First-principles data

We ran r2SCAN meta-GGA on ordered Ta0.5Nb0.5Re [Fm-3m, cubic] and found that its formation energy is -0.43 eV per atom. When Zr5Cd2PbB8 [P3m1, trigonal] is calculated with r2SCAN meta-GGA, the formation energy is -0.76 eV per atom. We ran r2SCAN+rVV10 on GaGe2Bi [I-42d, tetragonal] and found that its formation energy is 0.11 eV per atom. We ran r2SCAN meta-GGA on Heusler Ru2TiAl [Fm-3m] and found that its formation energy is -0.83 eV per atom. We ran r2SCAN meta-GGA on Rb3NdSb2O6 [P-3m1, trigonal] and found that its formation energy is -2.12 eV per atom. We ran r2SCAN+rVV10 on CoPSe [Pbca, orthorhombic] and found that its formation energy is -0.47 eV per atom. We ran r2SCAN+rVV10 on BaIn2P2 [P63/mmc, hexagonal] and found that its formation energy is -0.76 eV per atom. We ran r2SCAN+D4 on V2O5 [P4/n, tetragonal] and found that its formation energy is -2.51 eV per atom. In the lab, V2O5 (Pmmn) shows a formation enthalpy of -1551 kJ/mol (powder, 298 K, standard enthalpy quoted from the CRC Handbook). We ran r2SCAN meta-GGA on ordered WGe0.5Si1.5 [P4/nmm, tetragonal] and found that its formation energy is -0.19 eV per atom. When NiPt2InSb2 [P63/mmc, hexagonal] is calculated with r2SCAN meta-GGA, the formation energy is -0.47 eV per atom. We ran r2SCAN meta-GGA on YIn2O2 [P-3m1] and found that its formation energy is -2.14 eV per atom. We ran r2SCAN+rVV10 on Cs3TiF7 [P4/mbm, tetragonal] and found that its formation energy is -3.48 eV per atom. When Sm3Ru2GaGe2 [Cmcm] is calculated with r2SCAN meta-GGA, the formation energy is -0.70 eV per atom. We ran r2SCAN meta-GGA on NaSr4GeSe4 [P-4, tetragonal] and found that its formation energy is -1.89 eV per atom. We ran r2SCAN meta-GGA on Fe4AlSi [P3m1, trigonal] and found that its formation energy is -0.15 eV per atom. We ran r2SCAN+rVV10 on Si2O(BO3)2 [Cm, monoclinic] and found that its formation energy is -2.77 eV per atom. When ScRhZrRuTe2 [R3m] is calculated with DFT (PBEsol), the formation energy is -0.88 eV per atom. We ran r2SCAN meta-GGA on Ba4Ti6O13N [I4/mmm, tetragonal] and found that its formation energy is -3.22 eV per atom. We ran r2SCAN meta-GGA on SbB4As3O16 [I-4] and found that its formation energy is -1.80 eV per atom. We ran r2SCAN+U+rVV10 on MnAl2O4 spinel [Fd-3m, cubic] and found that its formation energy is -3.02 eV per atom. In experiments on it, the formation enthalpy is -501.4 kcal/mol, or -3.106 eV/atom (spinel, 298 K). We ran r2SCAN+rVV10 on Ca3C16Br2 [R-3m] and found that its formation energy is -0.37 eV per atom. When CaPtSi [P213] is calculated with r2SCAN meta-GGA, the formation energy is -1.07 eV per atom. When KTi12Sn2Bi4Sb8 [Pmm2, orthorhombic] is calculated with r2SCAN+rVV10, the formation energy is -0.40 eV per atom. When Hg3As4O12I2 [C2/m, monoclinic] is calculated with r2SCAN+rVV10, the formation energy is -1.06 eV per atom.